formula, space group, case, expt., method, theoretical Eg [eV]
LaScF6, No. 164, -, -, GGA-PBE, 5.10
WMo3S8, P-6m2, "+1% biaxial strain in the (0001) plane, other dimensions held", -, PBE+D3(BJ), 0.77
GeC2O6, No. 21, -, -, GGA-PBE, 3.99
LuScTa2O8, No. 3, "(001) in-plane biaxial strain of -2.25%, no out-of-plane cell relaxation", -, r2SCANh, 5.58
Pb2CuO2Cl2, No. 139, constrained to the Ca2CuO2Cl2 lattice, -, TPSS, 0.00
paraelectric LiNbO3, -, -, LiNbO3 (R3c): band gap = 4.0 eV (approximate), HSE, 3.96
MgTa2O6, P42/mnm, -, band gap = 4.28 eV (absorption edge in optical transmission), RPBE, 2.90
SbI3, -, "2D form, ε_biax = -1.6% in plane", -, DFT-LDA, 2.20
NbMoSe4, No. 187, "(0001) in-plane biaxial strain of -3.6%, no out-of-plane cell relaxation", -, WC, 0.00
Cd4SSe2Te, No. 156, -1% (0001) biaxial strain, -, HSE, 0.57
Ba2SnTiO6, No. 123, +1.5% (001) biaxial strain, -, GGA-PBE, 1.89
SnSSe, No. 186, constrained to the WSSe lattice, "SnSSe (alloy, P-3m1): band gap = 1.59 eV (nanostructure, diffuse reflectance)", DFT-LDA, 0.00
SnSi2Ge3, Imm2, -1.2% biaxial strain in the (001) plane, -, GGA-PBE, 0.21
orthorhombic SiP2, No. 55, shear strain of +1.5% between the [010] and [001] directions, "unstrained SiP2 (Pbam): optical gap = 1.89 eV (300 K, optical absorption)", PBE+D3(BJ), 0.64
8H-SiC, -, "(10-10) in-plane biaxial strain of +3%, no out-of-plane cell relaxation", "unstrained SiC (8H, P63mc): band gap = 2.86 eV (indirect, exciton gap)", HSE06@PBE, 2.42
SnGeRhVTe6, -, "2D form, ε_biax = +4.8% in plane", -, HSE, 1.26
In2AlN3, C2/c, -, -, DFT-LDA, 0.91
wurtzite AlAs, -, "(0001) in-plane biaxial strain of +3%, no out-of-plane cell relaxation", unstrained AlAs (F-43m): band gap = 2.17 eV (300 K), GW (G0W0@PBE), 1.99
CPb3, No. 115, +1% (001) biaxial strain, -, GGA-PBE, 0.00
SrMg3, No. 194, "(0001) in-plane biaxial strain of +2.25%, no out-of-plane cell relaxation", -, GGA-PBEsol, 0.00
CuCo3, No. 166, -, -, PW91, 0.00
wurtzite ZnSe, No. 186, +3% (0001) biaxial strain, "unstrained ZnSe (wurtzite, P63mc): band gap = 2.8 eV", GW (G0W0@PBE), 2.16
rocksalt TiO, -, -, -, HSE03, 0.00
MgCdZn2O4, No. 6, "uniaxial strain ∥ [001]: +2%, transverse dimensions constant", -, HSE06@PBE, 2.35